First-principles data

Calculations on Cr2MoWN4 (chromium molybdenum tungsten nitride) [P2/m] with PBEsol yield a volume of 8.9 Å³ per atom.
With PBEsol, we obtain for ZrTiN2 (zirconium titanium nitride) [Pmmn] a volume of 10.6 Å³ per atom.
With MACE-MPA-0+D3(BJ) (machine-learned potential), we obtain for GaLu3O6 (gallium lutetium oxide) [R3] a volume of 12.4 Å³ per atom.
Measurements on Au (Fm-3m) find a volume of 16.96 Å³/atom (diffraction). Calculations on gold (Au) [Fm-3m] with PBEsol yield a volume of 17.0 Å³ per atom.
As measured, Ni3Fe (Pm-3m) has a volume of 11.14 Å³/atom (diffraction). Calculations on Ni3Fe [I4/mmm] with PET-OMat-S (machine-learned potential) yield a volume of 11.0 Å³ per atom.
In the lab, Bi2Pd (C2/m) shows a volume of 24.95 Å³/atom (diffraction). With PBE, we obtain for alpha-Bi2Pd [C2/m] a volume of 26.2 Å³ per atom.
With PBE+D3(BJ), we obtain for NbS5Se3W3 [Cm] a volume of 18.4 Å³ per atom.
With Stillinger-Weber (force field), we obtain for Cd3Se2Te2Zn [Cmm2] a volume of 29.3 Å³ per atom.